DFT results

Measurements on WO2 (P21/c) find a volume of 11.09 Å³/atom (diffraction). According to GGA-PBEsol, rutile-type tungsten(IV) oxide has a volume of 11.0 Å³ per atom.
At the PET-MAD-S 1.6+D3(BJ) (machine-learned potential) level, trigonal ordered Mg₀.₂₅Zn₀.₇₅S₀.₇₅Te₀.₂₅ (space group P3m1) shows an elastic constant C44 of 23.06 GPa, a Poisson's ratio (Hill average) of 0.313, a longitudinal speed of sound in a polycrystal of 4.906 km/s, a transverse speed of sound in a polycrystal of 2.560 km/s and an elastic Debye temperature of 303.6 K.
At the r2SCAN+rVV10 level, VTiMoS6 (space group P3m1) (on the lattice of WTiMoS6) (remark: doubtful: the average over energy may be far from the value at the Fermi level itself, and can even change the other way) shows a density of states within about 0.2 eV of the Fermi level of 0.233 states/eV per atom.
At the HSE level, monoclinic Ca₃Cu₃Ga₆Sn₂Si (space group C2) (external pressure of 9 GPa) shows a theoretical band gap of 0.00 eV.